DFT (PBE) predicts that Cs3KCl4 (space group Pm-3m) has a conduction-band effective mass of 0.45 m₀.
rVV10+SOC gives D022 Al3Nb(100) (space group I4/mmm, #139) (thickness t = 5.8 Å) an average DOS within approximately ±0.2 eV of the Fermi level of 0.693 states/eV per atom.
PBE0@PBE predicts that O2Si (space group I41/amd, #141) has a calculated direct band gap of 9.322 eV. Measurements on O2Si (P42/mnm) find an optical gap of 8.75 eV (single crystal, 290 K, optical absorption threshold).
DFT (PBEsol) predicts that a Pb dopant on an Al site in AgAlLi2 (space group F-43m, #216) (1 out of 8) has an energy of substitution of -0.11 eV.
DFT (PBE) predicts that the (0001) surface of RuCo2 (space group P-3m1) (12.5 Å film) has a calculated band-gap energy of 0.00 eV.
rev-vdW-DF2 gives AsFe2I (space group P4mm, #99) a length of lattice vector a of 3.589 Å, a c lattice constant of 6.132 Å, a crystallographic density D_x of 6.593 g/cm^3, a mean nearest-neighbour distance of 2.477 Å and an average layer spacing d_avg of 6.132 Å.
AM05 predicts that HfN2Ti (space group P4/mmm, #123) has an average DOS within approximately ±0.4 eV of the Fermi level of 0.398 states/eV per atom.
r2SCAN meta-GGA gives Cd2Zn2Te3Se (space group R3m) (remark: doubtful: it includes the strain energy of another functional's geometry) a formation energy of -0.53 eV per atom.
DFT (PBEsol) gives neutral Sn on the Ge site in C3GeSi3Sn (space group P3m1, #156) (32-atom supercell, elemental reference states) an energy of formation of 0.66 eV.
rSCAN gives NiCu5 (space group P4/mmm) an average DOS within approximately ±0.2 eV of the Fermi level of 0.421 states/eV per atom.
HSE06@PBE predicts that neutral interstitial O in OZn (space group F-43m, #216) (32-site supercell) has a calculated maximum bandgap in the neighbourhood of the Fermi energy of 2.274 eV and a calculated energy of the lowest unoccupied state relative to the highest occupied state of 2.274 eV. When undoped OZn (zinc blende, F-43m) is measured, the band gap is 3.27 eV.
PBE+D4 gives a neutral Te vacancy defect (site 4 of 4) in Bi3SeTe2 (space group P3m1, #156) (36-atom supercell, elemental reference states) (remark: doubtful: it includes the strain energy of another functional's geometry) an energy of formation of 1.98 eV.
AM05 gives a thin (10-11)-oriented layer of BaCd2Sb2 (around 7 Å in thickness, indices relative to the ordered structure's axes, outermost Ba exchanged for Sr) a calculated band-gap energy of 0.68 eV.
DFT (PBE) gives the (001) surface of Ag (space group Fm-3m) (12.2 Å film) an average DOS within approximately ±0.2 eV of the Fermi level of 0.273 states/eV per atom.
PW91 predicts that FO9Sc2Si2Y2 (space group P1, #1) (pair arrangement: intermediate) (remark: doubtful: the moment doesn't fit the electron count, so bands are partly filled on this k-mesh) has a cell spin magnetic moment of 0.865 μ_B and a largest single-site spin moment (m_max) of 0.336 μ_B.
PBEsol+D3 predicts that SnSTe (space group P3m1) has an average DOS within approximately ±0.2 eV of the Fermi level of 0.320 states/eV per atom.